Computed values

Task: estimate the SevenNet-l3i5+D3(BJ) (machine-learned potential) result for CsIO3 [R3m].
Answer: atomic volume 20.8 A^3/atom
Experimentally, it has a volume of 20.37 Å³/atom (296 K, diffraction).

Task: estimate the PBEsol result for C38-type MnAlGe (at 20 GPa).
Answer: atomic volume 12.8 A^3/atom
Measurements on MnAlGe (P4/nmm) at ambient pressure find a volume of 15.15 Å³/atom (diffraction).

Task: estimate the LDA result for Sc6AlGaSi4 [C2/m].
Answer: density of states N(E) averaged over approximately EF ± 0.4 eV 0.578 states/eV per atom

Q: What does GFN1-xTB (tight binding) give for Ti2N [P-3m1] (+1.2% shear strain between [11-20] and [1-100])?
A: The strain-induced change in total energy is 0.503 meV per atom and the shear component of the stress tensor is 1.092 GPa.

Q: What does HSE06 give for Ge5C3 [#8]?
A: The atomic volume is 14.3 A^3/atom.

Task: estimate the mBEEF result for Ni2AuSn2 [#156] (at 3 GPa).
Answer: atomic volume 16.2 A^3/atom

Task: estimate the r2SCAN result for SrCdO2 [#62] (on the lattice of SrZnO2).
Answer: lowest zone-centre optic mode frequency (negative when imaginary) 66.18 cm-1, ⟨ε∞⟩ 4.444 and polarization-averaged long-wavelength refractive index 2.108

Q: What does PBEsol give for Ga2AlBSb4 [P3m1] (+2% biaxial strain in the (0001) plane, other dimensions held) (remark: without LO-TO splitting)?
A: The highest Γ-point phonon frequency is 507 cm-1.

Task: estimate the HSE06 result for ordered CaPd2Si0.5Ge0.5Bi [#38].
Answer: density of states N(E) averaged over approximately EF ± 0.2 eV 0.366 states/eV per atom

Q: What does LDA give for ordered In0.5Ga0.5S [#11]?
A: The ΔEf is -0.54 eV per atom.

Task: estimate the rVV10 result for PtSSe [#12].
Answer: ΔEf -0.39 eV per atom

Task: estimate the r2SCAN result for HgBi2F8 [#12] (remark: without LO-TO splitting).
Answer: highest Γ-point phonon frequency 495 cm-1

Q: What does HSE06 give for BaSc2ZnSe5 [#140]?
A: The atomic volume is 23.3 A^3/atom.

Task: estimate the r2SCAN result for CaPtMnSi2 [#119].
Answer: atomic volume 17.2 A^3/atom

Task: estimate the HSE06 result for BaPdZn2Ga [Imm2] (at 2 GPa).
Answer: computed bandgap 0.00 eV

Task: estimate the PBEsol result for ilmenite-type ZnGeO3 [#148] (-2.4% biaxial strain in the (0001) plane).
Answer: computed minimum direct band gap 2.787 eV